Calculated properties

WC gives Ca3PBr3 (Pm-3m) (-1.5% uniaxial strain along [001]) a calculated minimum vertical band gap of 1.541 eV.

PBE0 gives TlRbSe (R3m) a calculated minimum vertical band gap of 2.869 eV.

HSE gives PdSe (P42/mmc) (at 3 GPa) (remark: doubtful) a calculated minimum vertical band gap of 0.896 eV.

HSE gives Ga3Al3InP4Sb3 (Cm) (+3% biaxial strain in the (001) plane, other dimensions held) a calculated minimum vertical band gap of 0.899 eV, an E_strained − E_unstrained of 20.87 meV/atom and a mean biaxial stress (tension positive) of 4.269 GPa.

rev-vdW-DF2 gives Mg2Pb3S5 (R-3m) a calculated minimum vertical band gap of 0.921 eV.

rMS-RPBEl gives PbAgSeI (R3m) (on the lattice of NaPbSeI) a calculated minimum vertical band gap of 1.841 eV.

MS-B86bl predicts that TiAg2Se3 (Imm2) (on the lattice of Ag2SnSe3) has a calculated minimum vertical band gap of 1.278 eV.

HSE gives MgCd2S2Se (I-4m2) (+1.6% biaxial strain in the (001) plane) a calculated minimum vertical band gap of 2.412 eV.

r²SCAN predicts that GaAuMgSe3 (Cm) has a calculated minimum vertical band gap of 0.245 eV.

CAM-B3LYP+SOC predicts that Cd2GeSe4 (I-42m) (+2.4% biaxial strain in the (001) plane) has a calculated minimum vertical band gap of 4.562 eV.

r²SCAN gives AlP (P42/mnm) (-1.5% uniaxial strain along [001]) a calculated minimum vertical band gap of 2.465 eV. Experiment gives unstrained AlP (zincblende, F-43m) a smallest direct gap of 3.63 eV (4 K, optical).

r2SCAN+SOC predicts that TlLi2AsI6 (R-3) has a calculated minimum vertical band gap of 1.771 eV.

HSE predicts that PbCl2 (P21/m) has a calculated minimum vertical band gap of 4.699 eV. In the lab, PbCl2 (orthorhombic, Pnma) shows a band gap of 4.88 eV (298 K).

DFT-LDA predicts that ordered InP0.5As0.5 (P-4m2) (remark: doubtful: the gap is so narrow that the bands may be crossed or inverted) has a calculated minimum vertical band gap of 0.077 eV.

GGA-PBEsol gives Rb2Na2STe (P4mm) a calculated minimum vertical band gap of 1.923 eV.

HSE12s gives ordered SrS0.5Te0.5 (R3m) a calculated minimum vertical band gap of 2.954 eV.

HSE gives IrTaGe (F-43m) (on the lattice of TaIrSi) a calculated minimum vertical band gap of 2.503 eV.

HSE06+D3(BJ) predicts that 3R-WS2 (R3m) has a calculated minimum vertical band gap of 2.355 eV. In experiments on it, the smallest direct gap is 2.06 eV (3R, 77 K, A exciton transition energy, exciton binding not added).

DD-r2SCANH gives ordered K2Se0.5Te0.5 (P4/mmm) a calculated minimum vertical band gap of 3.901 eV.

LC-ωPBE gives silicon diselenide (SiSe2) (I-42d) (on the lattice of SiS2) a calculated minimum vertical band gap of 6.987 eV.

DFT-LDA predicts that hexagonal delafossite CuScO2 (+3.38% shear strain between [0001] and [11-20]) has a calculated minimum vertical band gap of 2.307 eV. As measured, unstrained CuScO2 (3-layer polytype, R-3m) has an optical gap of 3.88 eV (powder, UV-vis absorption spectra).

LDA+SOC gives ordered Hf0.5Ti0.5S2 (P-3m1) (+3.6% biaxial strain in the (0001) plane, other dimensions held) a calculated minimum vertical band gap of 0.257 eV.

CAM-B3LYP gives AlCdSbSe (R3m) (-3% biaxial strain in the (0001) plane) a calculated minimum vertical band gap of 3.608 eV, an E_strained − E_unstrained of 19.51 meV/atom and a mean biaxial stress (tension positive) of -3.726 GPa.

GGA-PBEsol gives GeTiO3 (R-3) a calculated minimum vertical band gap of 1.440 eV.